Simulation summary

When ZrGeO4 (Cmmm) is calculated with AM05, the formation energy from the elements is -2.4 eV per atom.

When Cs2HSeI (P21/m) is calculated with r2SCAN meta-GGA, the electron effective mass m* is 0.38 mₑ.

When Ni4TeS3 (Pm) (on the lattice of Be4TeS3) is calculated with r2SCAN meta-GGA, the mean density of states in a window of roughly ±0.2 eV centred on EF is 0.740 states/eV per atom.

When NbAuIn2 (P4/mmm) (on the lattice of NbCuIn2) is calculated with r2SCAN meta-GGA, the resistivity ρ at 300 K is 9 μΩ-cm.

When In2O3 (R-3) (+2.25% shear strain between [11-20] and [1-100]) is calculated with r2SCAN meta-GGA, the strain energy is 1.675 meV per atom and the shear stress τ is 1.773 GPa.

We ran HSE12 on CuAgZnIn (F-43m) and found that its volume is 17 A^3/atom.

We ran r2SCAN+D4 on AgBS2 (I-42d) and found that its electron effective mass m* is 0.37 mₑ.

When KSrBi (P4/nmm) is calculated with DFT (PBEsol), the Γ-point frequency of the computational cell's topmost phonon branch is 146.3 cm⁻¹.

When LaZn2HgSi (I4mm) is calculated with HSE06 hybrid DFT (remark: without LO-TO splitting), the highest Γ-point phonon frequency is 294 cm⁻¹.

We ran HSE06 hybrid DFT on Au2CuAl (P4/mmm) and found that its mean density of states in a window of roughly ±0.2 eV centred on EF is 0.214 states/eV per atom and its average electron speed at the Fermi level is 13.67 10⁵ m/s.

When SrCu2In5 (C2/m) is calculated with DFT (PBEsol), the lowest optical phonon frequency at Γ (imaginary shown as negative) is 41.36 cm⁻¹.

When GePb8C (R3m) is calculated with DFT-LDA (remark: doubtful: it includes the strain energy of another functional's geometry), the formation energy from the elements is 0.7 eV per atom.

We ran DFT (PBEsol) on IrSi2 (Pnnm) and found that its mean density of states in a window of roughly ±0.2 eV centred on EF is 0.330 states/eV per atom, its Hill shear modulus is 86.50 GPa, its VRH Young's modulus is 224.5 GPa, its VRH Poisson's ratio is 0.297, its polycrystalline P-wave velocity is 5.791 km s⁻¹ and its aggregate shear-wave velocity VS is 3.109 km s⁻¹.

We ran PBEsol+D3 on CaBeSi2As4 (I-4) and found that its direction-averaged hole mass mh (harmonic mean) is 0.773 mₑ.

When Ag2Ga2STe3 (C2) (at 3 GPa) is calculated with r2SCAN meta-GGA, the lowest optical phonon frequency at Γ (imaginary shown as negative) is 32.54 cm⁻¹.

When WMoCo2 (Cmmm) (on the lattice of TaMoCo2) is calculated with r2SCAN meta-GGA, the magnetic moment is 0.0 μB per atom.

When TaO (R-3m) (at 16 GPa) is calculated with HISS, the mean density of states in a window of roughly ±0.2 eV centred on EF is 0.326 states/eV per atom and the average electron speed at the Fermi level is 10.18 10⁵ m/s.

We ran DFT (PBEsol) on Al2TaNbO8 (Immm) and found that its formation energy from the elements is -2.9 eV per atom.

We ran DFT (PBEsol) on ZrSi2C3 (Imm2) (remark: doubtful: the gap is so narrow that the bands may be inverted) and found that its direction-averaged hole mass mh (harmonic mean) is 0.790 mₑ.

When Hf4RhAu (P4/mmm) is calculated with DFT-LDA, the mean density of states in a window of roughly ±0.4 eV centred on EF is 0.595 states/eV per atom.

We ran DFT (PBEsol) on Si4Ge3Sn (P3m1) and found that its lowest optical phonon frequency at Γ (imaginary shown as negative) is 48.10 cm⁻¹.

We ran DFT (PBEsol) on RbLiHfF6 (P312) and found that its second-order elastic constant C33 is 33.80 GPa, its second-order elastic constant C44 is 11.93 GPa, its VRH Poisson's ratio is 0.300, its polycrystalline P-wave velocity is 3.101 km s⁻¹, its aggregate shear-wave velocity VS is 1.657 km s⁻¹ and its Debye characteristic temperature from elastic data is 213.7 K.

When chalcopyrite ZnSiP2 (I-42d) is calculated with HSE06 hybrid DFT, the calculated Eg is 2.0 eV. In the lab, it shows a band gap of 2.07 eV (experimental pseudodirect gap quoted from Landolt-Börnstein).

When KHg2AlS4 (I222) is calculated with mBEEF, the calculated Eg is 2.3 eV.

When AgCuZnSiTe3Se (P1) is calculated with r2SCAN meta-GGA, the volume is 27 A^3/atom.

We ran r2SCAN meta-GGA on CaZn4O5 (I4/mmm) and found that its direction-averaged hole mass mh (harmonic mean) is 1.052 mₑ.

We ran r2SCAN meta-GGA on BSi2Sb (I-42d) and found that its mean density of states in a window of roughly ±0.2 eV centred on EF is 0.042 states/eV per atom.

We ran LC-ωPBE on In2Al2AsSb3 (P3m1) and found that its volume is 29 A^3/atom.

We ran DFT-LDA on YAu4Sn (P6/mmm) (remark: doubtful: it includes the strain energy of another functional's geometry) and found that its formation energy from the elements is -0.5 eV per atom.

We ran r2SCAN meta-GGA on CdAg (I41/amd) and found that its (ρλ)_c is 10.04 10⁻¹⁶ Ω m².

When KMgRhCl6 (P312) is calculated with DFT (PBEsol), the second-order elastic constant C33 is 21.06 GPa, the second-order elastic constant C44 is 7.58 GPa, the VRH Poisson's ratio is 0.297, the polycrystalline P-wave velocity is 3.494 km s⁻¹, the aggregate shear-wave velocity VS is 1.877 km s⁻¹ and the Debye characteristic temperature from elastic data is 210.2 K.

When YPdP (P63/mmc) (on the lattice of LaPdP) is calculated with r2SCAN meta-GGA, the mean density of states in a window of roughly ±0.2 eV centred on EF is 0.352 states/eV per atom.